ilmenite-type GeMgO3, biaxially strained by -1.5% in the (10-10) plane / mBJ / computed electronic band gap 6.30 eV; vs observed: unstrained GeMgO3 (Pbca): optical gap = 5.68 eV (polycrystal, 295 K, diffuse reflectance)